First-principles data

[r2SCAN] Rb3NaBe2F8 (P-3m1) (remark: without LO-TO splitting): top zone-centre optical mode = 919 1/cm
[r2SCAN] AuAsOS (P2₁) (remark: without LO-TO splitting): top zone-centre optical mode = 812 1/cm
[r2SCAN] PdCaGeO₅ (C2/c) (remark: has imaginary modes; without LO-TO splitting): top zone-centre optical mode = 786 1/cm
[r2SCAN] strontium nickel phosphide (SrNi₂P₂) (I4/mmm) (remark: without LO-TO splitting): top zone-centre optical mode = 333 1/cm
[r2SCAN+rVV10] AgTe (Pnma) (remark: has imaginary modes; without LO-TO splitting): top zone-centre optical mode = 154 1/cm
[r2SCAN+rVV10] As₂Te₂S (P1̄) (remark: without LO-TO splitting): top zone-centre optical mode = 363 1/cm
[r2SCAN] antifluorite dilithium telluride (remark: without LO-TO splitting): top zone-centre optical mode = 301 1/cm
[r2SCAN] yttrium bismuth ruthenium oxide (Y₃BiRu₄O₁₄) (R3̄m) (remark: without LO-TO splitting): top zone-centre optical mode = 686 1/cm
[r2SCAN+U] Ca2CoTaO6 (P21/m) (remark: without LO-TO splitting): top zone-centre optical mode = 879 1/cm
[r2SCAN+U+rVV10] Ge₂WF₈ (P1̄) (remark: without LO-TO splitting): top zone-centre optical mode = 636 1/cm
[r2SCAN+rVV10] LaSiTe₃ (P2₁/c) (remark: without LO-TO splitting): top zone-centre optical mode = 493 1/cm
[r2SCAN+U] magnesium nickel iron oxide (Mg₃₀NiFeO₃₂) (P4/mmm) (remark: without LO-TO splitting): top zone-centre optical mode = 633 1/cm
[r2SCAN+U] CoWO3F2 (Cmcm) (remark: without LO-TO splitting): top zone-centre optical mode = 1000 1/cm
[r2SCAN] potassium sodium vanadium oxide (KNaV₂O₆) (C2/c) (remark: without LO-TO splitting): top zone-centre optical mode = 989 1/cm
[r2SCAN+U] Cr2Ti2O7 (C2/m) (remark: has imaginary modes; without LO-TO splitting): top zone-centre optical mode = 955 1/cm
[r2SCAN] CdSbS₂Br (C2/m) (remark: without LO-TO splitting): top zone-centre optical mode = 325 1/cm
[r2SCAN] bismuth magnesium oxide (Bi₂MgO₅) (Cmcm) (remark: has imaginary modes; without LO-TO splitting): top zone-centre optical mode = 580 1/cm
[r2SCAN] tetragonal strontium molybdate(VI) (remark: without LO-TO splitting): top zone-centre optical mode = 902 1/cm; vs observed: highest zone-centre phonon = 887 cm⁻¹ (powder, Raman)
[r2SCAN+rVV10] strontium selenide (SrSe₂) (I4/mcm) (remark: without LO-TO splitting): top zone-centre optical mode = 269 1/cm
[r2SCAN] Cu₅O₁₀P₂ (P1̄) (remark: without LO-TO splitting): top zone-centre optical mode = 1131 1/cm
[r2SCAN] calcium bismuth oxide (CaBi₄O₉) (P2/c) (remark: without LO-TO splitting): top zone-centre optical mode = 624 1/cm
[r2SCAN] barium strontium silicide (Ba₃SrSi₂) (Pmc2₁) (remark: without LO-TO splitting): top zone-centre optical mode = 221 1/cm
[r2SCAN+U] Ba2CoTiO6 (C2/m) (remark: without LO-TO splitting): top zone-centre optical mode = 784 1/cm
[r2SCAN] α-trisilicon tetranitride (remark: without LO-TO splitting): top zone-centre optical mode = 1037 1/cm; vs observed: highest zone-centre phonon = 1034 cm⁻¹ (powder, Raman spectroscopy at room temperature)
[r2SCAN] Cr₂Ag₂AsS₆ (C2/m) (remark: without LO-TO splitting): top zone-centre optical mode = 390 1/cm
[r2SCAN+rVV10] barium zinc arsenide (Ba₂ZnAs₂) (Ibam) (remark: without LO-TO splitting): top zone-centre optical mode = 197 1/cm
[r2SCAN] niobium iridium silicide (NbIrSi) (Pnma) (remark: without LO-TO splitting): top zone-centre optical mode = 448 1/cm
[r2SCAN] GaLaTeO₆ (P3̄1c) (remark: without LO-TO splitting): top zone-centre optical mode = 739 1/cm
[r2SCAN+rVV10] germanium(II) iodide (P6₃mc) (remark: without LO-TO splitting): top zone-centre optical mode = 188 1/cm
[r2SCAN] CaAg2SiS4 (I222) (remark: without LO-TO splitting): top zone-centre optical mode = 508 1/cm
[r2SCAN] sodium copper oxide (NaCuO) (I4/mmm) (remark: without LO-TO splitting): top zone-centre optical mode = 605 1/cm
[r2SCAN] 18H-carborundum (remark: without LO-TO splitting): top zone-centre optical mode = 969 1/cm; vs observed: SiC (3C (zinc blende), F-43m): highest zone-centre phonon = 797.5 cm⁻¹ (292 K, FTIR reflectance)